DFT results

When AgBHg<sub>2</sub>S<sub>4</sub> in Pmn2<sub>1</sub>, No. 31 is calculated with an optimally tuned hybrid (PBE-based), the tuned SR EXX fraction is 23.9 % and the spread of the Wannier function used for tuning is 2.21 Å².
When Nb3B4 in Immm is calculated with PBEsol, the modulus of rigidity (G) is 217 GPa and the Young's modulus E is 521 GPa.
When rock salt barium selenide in Fm-3m, No. 225 is calculated with r2SCAN+rVV10, the net magnetization is 0.0 μ_B/atom.
When the (10-10) surface of Zr3Ti2Ga3 in P63/mcm is calculated with r2SCAN+rVV10, the surface energy γ is 2.1 J m⁻².
We ran r2SCAN+rVV10 on KTe<sub>3</sub>V<sub>2</sub> in R-3m, No. 166 (remark: the magnetic order is undecided) and found that its net magnetization is 0.8 μ_B/atom.
When LiMgN in Pnma is calculated with r2SCAN+rVV10, the modulus of rigidity (G) is 87 GPa and the Young's modulus E is 205 GPa.
When Ag on Mg's site in MgBeSe2 in I-42d is calculated with r2SCAN, against HSE06's band edges, the acceptor level above the VBM is 1.29 eV and the deepest defect level measured from the nearest band edge is 1.29 eV.
We ran r2SCAN+rVV10 on the In<sub>2</sub>Te<sub>4</sub>V(0001) surface in P-3m1, No. 164 and found that its ionisation energy is 4.5 eV.
When AgCuS (silver copper sulfide) in Pnma, No. 62 is calculated with r2SCAN, the volumetric mass density is 6.33 g/cc, the energy relative to the most stable decomposition products is 16 meV per atom and the cohesion energy is 3.41 eV/atom. Experimentally, AgCuS (stromeyerite, Cmcm) has a density of 6.26 g/cm³ (from X-ray cell).
When Cu<sub>3</sub>Ni<sub>4</sub>O<sub>48</sub>SnV<sub>16</sub> in C2, No. 5 is calculated with HSE06 (remark: the magnetic order is undecided), the largest atom-resolved magnetic moment is 1.72 μB, the magnetic polarization J is 0.11 T and the ferromagnetic stabilization energy relative to the lowest competing magnetic order is 0.0 meV per magnetic atom.
We ran r2SCAN on OTeZn<sub>2</sub> in I-42d, No. 122 and found that its calculated band-gap energy is 0.6 eV.
When Cu<sub>12</sub>NbO<sub>16</sub>P<sub>3</sub> in P3m1, No. 156 is calculated with r2SCAN, the ε<sub>elec</sub> from r2SCAN is 5.16.
We ran HSE06 (on a learned potential's structures, which DFT didn't relax again where its forces were small, with any size correction from that potential's own relaxations, and in HSE06's lattice) on O<sub>6</sub>TaV<sub>2</sub> in P1, No. 1 and found that its HSE06 migration barrier of interstitial Cu along the lowest-energy path is 1.14 eV.
We ran PBE0 on Cs2SnS3 in C2/m and found that its volume per atom is 38 Å^3/atom.
When Fe2S3 in Cc is calculated with r2SCAN+rVV10, the largest atom-resolved magnetic moment is 3.34 μB, the magnetic polarization J is 0.00 T and the ferromagnetic stabilization energy relative to the lowest competing magnetic order is -557.6 meV per magnetic atom.
We ran r2SCAN on BiGaO<sub>3</sub> in R3m, No. 160 and found that its E<sub>f</sub> is -1.6 eV/atom.
We ran HSE06 on SnHPO3 in Cc and found that its calculated smallest direct gap is 4.64 eV.
We ran r2SCAN on La<sub>2</sub>P<sub>3</sub>Rh<sub>4</sub> in I-4m2, No. 119 and found that its volumetric mass density is 8.05 g/cc, its energy relative to the most stable decomposition products is 9 meV per atom, its cohesion energy is 5.66 eV/atom and its DOS(E<sub>F</sub>) is 0.28 per eV per atom.
When AgCs<sub>2</sub>TaTe<sub>4</sub> in Fddd, No. 70 is calculated with r2SCAN+rVV10, the volume per atom is 40 Å^3/atom.
We ran r2SCANh on BeCd<sub>4</sub>Te<sub>5</sub> in I-4, No. 82 and found that its net magnetization is 0.0 μ_B/atom.
We ran r2SCAN on Au<sub>2</sub>NbTa<sub>2</sub> in I4/mmm, No. 139 and found that its net magnetization is 0.0 μ_B/atom.
We ran r2SCAN on double perovskite InO<sub>6</sub>OsSr<sub>2</sub> (face: (0 0 1)) and found that its η<sub>OER</sub> is 1.51 V, its ΔG(OH* → O*) is 0.54 eV and its OH* binding free energy ΔG_OH is -0.22 eV.
We ran r2SCAN on ZrFe2Si2 in I4/mmm and found that its E<sub>surf</sub> for the lowest-energy termination of the most easily formed face is 1.66 J m⁻² and its work function Φ for the most stable facet and termination is 4.34 eV.
We ran r2SCAN on A-type yttrium oxide in P-3m1, No. 164 and found that its bulk modulus B is 151 GPa. Experimentally, Y2O3 (Ia-3) has a bulk modulus of 146 GPa (powder, equation of state).
We ran r2SCAN on AuLaSi<sub>3</sub>Sr in Fmmm, No. 69 and found that its bulk modulus B is 83 GPa.
When C<sub>3</sub>Ga<sub>4</sub> in R-3m, No. 166 is calculated with r2SCAN, the volume per atom is 12 Å^3/atom.
We ran r2SCAN on CInZr<sub>2</sub> MAX phase in P6<sub>3</sub>/mmc, No. 194 and found that its volume per atom is 18 Å^3/atom.
When the (10-11) surface of Sc5SbTe4 in R-3m is calculated with r2SCAN, the surface energy γ is 0.8 J m⁻².
When the HfNb<sub>4</sub>Sb<sub>4</sub>(110) surface in I4/m, No. 87 is calculated with RPBE, the E<sub>ad</sub> of O using RPBE is -0.733 eV.
When CeSbZr in I4/mmm, No. 139 is calculated with r2SCAN, the calculated band-gap energy is 0.0 eV.
When O<sub>4</sub>Y<sub>2</sub> in C2/m, No. 12 is calculated with G0W0 with the Bethe-Salpeter equation (from r2SCAN) (remark: estimated for the indirect exciton, with the direct one at 4.84 eV), the calculated G0W0+BSE optical gap is 4.67 eV.
We ran r2SCAN on the (131) surface of ThFe2SiC in Cmcm and found that its surface energy γ is 2.1 J m⁻².